| compound | space group | method | net moment [μB per atom] | measured |
|---|---|---|---|---|
| tetragonal RbCu2F6 | I4_1/amd, tetragonal | r2SCAN+rVV10 | 0.0 | - |
| tetragonal Fe3Rh5 | P4/mmm, tetragonal | DFT-r2SCAN | 0.0 | - |
| CrTiO4 | P2/c | DFT-PBE | 0.3 | - |
| trippkeite copper(II) metaarsenite | - | DFT-r2SCAN | 0.1 | net moment 0.15 μB/atom (at 1.85 K, by SQUID magnetometry, on randomly oriented crystals) |